Simulation summary

## Sr4As3PF4 [Cm]
PET-MAD-S 1.6 (machine-learned potential) results
mean atomic volume: 20.5 A^3/atom

## Ga2ZnSSe3 [P1]
PBEsol+D3(BJ) results
calculated widest gap in the density of states around EF: 1.736 eV
calculated energy of the lowest unoccupied state relative to the highest occupied state: 1.736 eV

## TiCu2Ga [Fm-3m], (110) surface, 4.2 Å film
HSE03 results
mean density of states in a window of roughly ±0.2 eV centred on EF: 0.707 states/eV per atom

## Sc2TaBC [C2]
rev-vdW-DF2 results
remark: doubtful: it includes the strain energy of another functional's geometry
mixing enthalpy with respect to C2/c Sc2TaC2 and C2/c Sc2TaB2: -4.888 meV/atom

## rhombohedral lanthanum gallium oxide [R-3c], Ag on the Ga site (Ag_Ga), 1 in 8
DFT-r2SCAN results
net spin magnetic moment per cell: 2 Bohr magnetons
maximum site-projected spin moment: 0.783 Bohr magnetons

## Al4SnO7 [Pmn21], S on the O site (S_O) (site 4 of 4), 1 in 28
DFT-HSE06 results
unit-cell parameter a: 12.74 angstrom
cell parameter along the b axis: 5.229 angstrom
cell parameter along the c axis: 5.113 angstrom
mean dopant–neighbour distance over the 3 closest atoms: 2.227 angstrom
relative change in volume per atom: 3.337 %

## AgPd5 [Cmmm], (010) face, 11.7 Å film
r2SCAN+D3(BJ)-ATM+SOC results
electron work function: 5.05 eV

## ordered HgS0.75Se0.25 [P3m1]
r2SCAN+D3(BJ) results
calculated energy of the lowest unoccupied state relative to the highest occupied state: 0.000 eV

## chalcopyrite silver indium ditelluride, Mo on the In site (Mo_In), 1 in 8
DFT-r2SCAN results
net spin magnetic moment per cell: 1 Bohr magnetons
maximum site-projected spin moment: 0.836 Bohr magnetons

## zinc tantalate [C2]
PET-OMat-S (machine-learned potential) results
mean atomic volume: 12.9 A^3/atom
measured: ZnTa2O6 (Pbcn): volume = 11.32 Å³/atom (diffraction)

## AlLa5Mg4 [P4/mmm], (110) face, 8.2 Å film
DFT-r2SCAN results
mean density of states in a window of roughly ±0.2 eV centred on EF: 0.867 states/eV per atom

## Al3MgSr [I-4m2]
BLYP results
mean density of states in a window of roughly ±0.4 eV centred on EF: 0.307 states/eV per atom